LiSbTe2 (R-3m, no. 166) by DFT (PBEsol) (remark: without LO-TO splitting) -> ω_max(Γ) 225 cm⁻¹
In3Ga2BN6 (P3m1) by HSE06@PBE -> calculated min. direct gap 1.103 eV
SiO2 (P6222), at 10 GPa by DFT (PBE) -> ΔV/V_0 -6.830 %
wurtzite SiGe (P63mc), +1.2% uniaxial strain along [11-20] by DFT (PBEsol) -> energy difference ΔE with respect to the unstrained lattice 1.364 meV atom⁻¹, uniaxial stress σ (positive in tension) 1.792 GPa
ordered Mg0.75Zn0.25O (Pm-3m, no. 221), ε_[111] = -1.2%, uniaxial by RPBE -> cell volume per atom 10.1 Å^3/atom
Ni3Ge3Si4 (Im-3m) by DFT (PBE) -> highest spin moment of any atom 0.000 μB
copper (Fm-3m, no. 225) by DFT (PBEsol) -> density of electronic states g(E) within roughly 0.2 eV on either side of the Fermi level 0.299 states/eV per atom, average v_F 10.92 10⁵ m/s, G_VRH 58.32 GPa, Young's modulus E in the Hill approximation 156.5 GPa, c11 204.5 GPa, c12 145.1 GPa; vs measured: shear modulus = 46 GPa (99.90% pure), Young's modulus = 130 GPa (fcc, 298 K), C11 = 171 GPa (single crystal, 298 K), C12 = 124.9 GPa (0 K, adiabatic)
orthorhombic lithium copper vanadate, -4.5% isotropic strain within the (010) plane by DFT (PBEsol) (remark: doubtful) -> strain along the (010) plane normal 3.541 %
pyrite iridium dioxide by revPBE -> B_0 291 GPa
MoCu2Al (F-43m), on the lattice of NiCu2Al by DFT (PBE) (remark: doubtful) -> highest spin moment of any atom 0.695 μB
scandium(III) oxide (R-3, no. 148), under 4 GPa pressure by DFT (PBE) (remark: doubtful: it includes the strain energy of another functional's geometry) -> relative enthalpy ΔH vs. the R-3c polymorph 61.79 meV atom⁻¹
ilmenite cobalt metatitanate, +1.5% isotropic strain within the (10-10) plane by MACE-MPA-0 (machine-learned potential) -> energy difference ΔE with respect to the unstrained lattice 4.014 meV atom⁻¹, average in-plane stress (σ_xx + σ_yy)/2 (tensile > 0) 4.021 GPa
K5NBr2 (P4/mmm, no. 123) by PBE+D3 (remark: doubtful) -> density of electronic states g(E) within roughly 0.2 eV on either side of the Fermi level 0.197 states/eV per atom
anhydrite (CaSO4) (Cmcm), -2.4% biaxial strain in the (001) plane, other dimensions held by r2SCAN meta-GGA -> CBM effective mass 0.53 m_0
Ca3MnO4 (C2/m), +1% biaxial strain in the (010) plane by LDA+U -> highest spin moment of any atom 4.580 μB, energy difference ΔE with respect to the unstrained lattice 2.132 meV atom⁻¹, average in-plane stress (σ_xx + σ_yy)/2 (tensile > 0) 2.703 GPa
cuprite (dicopper oxide) by DFT (PBEsol) -> wavenumber of the lowest-lying optical phonon at the Brillouin zone centre (negative if imaginary) 60.55 cm⁻¹
Ge2HfN4 (R3m) by DFT (PBE) -> cell volume per atom 11.6 Å^3/atom
SrBaTi2O6 (P4/mmm) by DFT (PBE) -> cell volume per atom 12.7 Å^3/atom
InScSbI (P-6m2, no. 187) by DFT (PBE) (remark: doubtful: it includes the strain energy of another functional's geometry) -> heat of formation -0.47 eV/atom
ordered HgS0.125Te0.875 (Pmmm, no. 47), at the lattice parameters of Sn8STe7 by DFT (PBEsol) -> density of electronic states g(E) within roughly 0.4 eV on either side of the Fermi level 0.551 states/eV per atom
In3GaSbAs3 (R3m), -0.5% biaxial strain in the (0001) plane by DFT (PBE) -> unit-cell edge length a 4.363 angstrom, lattice parameter c 42.98 angstrom, ρ 5.348 g/cc, mean nearest-neighbour (NN) spacing 2.629 angstrom, smallest first-neighbour distance of arsenic 2.491 angstrom, longest center-to-vertex distance in the As coordination polyhedron 2.679 angstrom
Er3Co11C4 (P6/mmm, no. 191) by DFT (PBE) -> heat of formation -0.16 eV/atom
CdHg2Te3 (Imm2, no. 44), -1.2% isotropic strain within the (001) plane by Stillinger-Weber (force field) -> energy difference ΔE with respect to the unstrained lattice 1.627 meV atom⁻¹, average in-plane stress (σ_xx + σ_yy)/2 (tensile > 0) -0.652 GPa
pyrochlore lead pyrotantalate by r2SCAN meta-GGA (remark: doubtful) -> harmonic average of the effective mass of holes over crystal directions 2.225 m_0
K2Br3 (R-3c, no. 167) by DFT (PBEsol) -> cell volume per atom 34.6 Å^3/atom
ordered Si0.5Ge2.5N4 (Pm, no. 6), +3% isotropic strain within the (001) plane by PBEsol+D3(BJ) -> calculated min. direct gap 2.114 eV
ordered KIn1.5Ga1.5 (R3m, no. 160) by DFT (PBEsol) (remark: doubtful) -> density of electronic states g(E) within roughly 0.2 eV on either side of the Fermi level 0.265 states/eV per atom
perite PbBiO2Cl, -1% isotropic strain within the (100) plane by DFT (PBEsol) (remark: without LO-TO splitting) -> ω_max(Γ) 533 cm⁻¹
LuNi4Sn (F-43m, no. 216), +1.5% isotropic strain within the (001) plane by AM05 -> density of electronic states g(E) within roughly 0.2 eV on either side of the Fermi level 0.911 states/eV per atom
HfNb3N4 (C2/c, no. 15) by r2SCAN meta-GGA -> cell volume per atom 10.9 Å^3/atom
rutile (titania), -1.5% isotropic strain within the (100) plane by PET-MAD-S 1.6 (machine-learned potential) -> cell volume per atom 10.3 Å^3/atom; vs measured: unstrained TiO2 (P42/mnm): volume = 10.41 Å³/atom (diffraction)
GaAlN2 (P3m1), -3.6% biaxial strain in the (0001) plane, other dimensions held by LAK -> harmonic average of the effective mass of holes over crystal directions 0.752 m_0